Crystal, Space group, System, Theory, Remark, Result, experiment
FeSnU, P-62m, -, GGA-PBEsol, doubtful, density of states within about 0.2 eV of the Fermi energy 1.487 states/eV per atom; spin polarization near EF 78.36 %; maximum local spin moment 1.538 Bohr magnetons, -
Be3HgS3Te, P3m1, -, GGA-PBEsol, -, E_form -0.54 eV per atom, -
COS, R3m, at 1.5 GPa, HSE06+D3, -, a 5.907 Å; lattice parameter c 5.696 Å; calculated density 1.738 g/cm^3; mean nearest-neighbor separation 1.289 Å; shortest center-to-vertex distance in the O coordination polyhedron 1.161 Å; distance from O to its farthest first-shell neighbor 1.161 Å, "COS (F0_2, R3m) at ambient pressure: a = 6.21, c = 5.87 Å (below 135 K)"
C12Cl8N4S2, C2/m, -, HSE06+D3(BJ), -, E_form 0.27 eV per atom, -
IrFe8, I4/mmm, -, r²SCAN, doubtful: it relaxed to a cell whose proportions differ from the given one's by over 8%, atomic volume 12.5 Å3/atom, -
In2LuNi, Cmcm, "(001) biaxial strain, ε∥ = +2.4%, ε⊥ = 0", r²SCAN, doubtful, energy relative to the unstrained structure 12.91 meV per atom, -
Pd3SSe4Te, P3m1, (0001) in-plane biaxial strain of +1.5%, r²SCAN-L, -, density of states within about 0.2 eV of the Fermi energy 0.439 states/eV per atom, -
Al2Te3, I4_1md, -, GGA-PBEsol, -, bulk elastic modulus 18 GPa, -
AlCu3Nb, Cmcm, -, LDA, -, density of states within about 0.2 eV of the Fermi energy 0.469 states/eV per atom, -
ordered IrI2.5Br0.5, Cm, -, rev-vdW-DF2, -, atomic volume 32.9 Å3/atom, -
ordered Cd0.75Hg0.25S0.75Se0.25, Amm2, -, PET-OMat-S (machine-learned potential), -, E_form -0.51 eV per atom, -
C10H4N2S2, P-1, (010) in-plane biaxial strain of +0.5%, r²SCAN+D3(BJ), -, hole effective mass (harmonic mean over directions) 1.803 m_e; energy relative to the unstrained structure 0.028 meV per atom; mean in-plane stress (negative in compression) 0.099 GPa, -
AuBaLuS2Te, Cmcm, -, GGA-PBEsol, -, me* 0.57 m_e, -
La4O8Pt, Cmmm, -, r²SCAN, doubtful, hole effective mass (harmonic mean over directions) 9.212 m_e, -
La3Li3Bi4, I-43d, -, MACE-MPA-0 (machine-learned potential), -, Hill-averaged shear modulus GH 29.64 GPa; Young's modulus (Voigt–Reuss–Hill average) 71.58 GPa; C11 83.21 GPa; C12 19.57 GPa; C44 28.27 GPa; Voigt-Reuss-Hill Poisson ratio ν_VRH 0.207, -
MoSe4Ta2Te2, P3m1, (0001) in-plane biaxial strain of +3%, HSE12s+SOC, -, density of states within about 0.2 eV of the Fermi energy 0.424 states/eV per atom, -
AlMo6Nb, P4/mmm, (001) in-plane biaxial strain of +4.5%, r²SCAN, -, a 4.662 Å; lattice parameter c 6.087 Å; calculated density 8.730 g/cm^3; mean nearest-neighbor separation 2.780 Å; shortest center-to-vertex distance in the Al coordination polyhedron 2.791 Å; distance from Al to its farthest first-shell neighbor 2.791 Å, -
CrO6Sb2, P4_2/mnm, -, HSE06, -, maximum local spin moment 2.878 Bohr magnetons, -
IrY3Zn2, P4/mmm, -, MACE-MPA-0 (machine-learned potential), -, bulk elastic modulus 75 GPa, -
AlCa2Cu3Ga4, P-4m2, -, r²SCAN, -, density of states within about 0.2 eV of the Fermi energy 0.394 states/eV per atom, -
Co3Ni, P6_3/mmc, -, r²SCAN, -, net spin moment 1.50 Bohr magnetons per atom, -
Al3Fe2Ru, P4/mmm, -, PET-OMat-S (machine-learned potential), -, Hill-averaged shear modulus GH 81.30 GPa; Young's modulus (Voigt–Reuss–Hill average) 207.4 GPa; C11 199.6 GPa; C12 98.76 GPa; C13 141.3 GPa; C33 270.8 GPa, -
RbCdCO3H, P-6m2, -, r²SCAN+D3(BJ), -, calculated smallest direct gap 1.600 eV, -
La2NiO6Sn, P4/mmm, at 6 GPa, LAK, -, maximum local spin moment 1.698 Bohr magnetons, -
CuTe2Zn, P3m1, -, GGA-PBEsol, -, density of states within about 0.2 eV of the Fermi energy 0.486 states/eV per atom; ⟨vF⟩ 4.829 10⁵ m/s, -
Sb2O3, P63mc, at 8 GPa, SOGGA11-X, -, calculated smallest direct gap 3.060 eV, "Sb2O3 (Pccn): optical gap = 3.32 eV (taking the transition as direct, at an unstated temperature, by diffuse reflectance, on a powder)"
ordered Zr0.8Ti0.2N, C2/m, -, PBEsol+DMFT, -, largest local d moment surviving at long times in the paramagnet 0.158 Bohr magnetons; largest instantaneous d-shell magnetic moment 1.423 Bohr magnetons; QP mass enhancement 1.087, -
BaIrRhSn2, P4/nmm, -, SCAN, -, E_form -0.60 eV per atom, -
Rb2CdGeSe4, I-4, -, MS-B86bl, doubtful: it includes the strain energy of another functional's geometry, E_form -0.80 eV per atom, -
As2Ba2Bi2CaCd2Mg, Cm, -, HSE06, -, atomic volume 30.6 Å3/atom, -
C12H12Br2Cl2AuN2, P-1, -, LDA, doubtful: it includes the strain energy of another functional's geometry, E_form -0.15 eV per atom, -
PdSb2U, P4/nmm, "(001) biaxial strain, ε∥ = +3%, ε⊥ = 0", GGA-PBEsol, -, density of states within about 0.4 eV of the Fermi energy 1.889 states/eV per atom; maximum local spin moment 1.952 Bohr magnetons; energy relative to the unstrained structure 26.44 meV per atom; mean in-plane stress (negative in compression) 5.856 GPa, -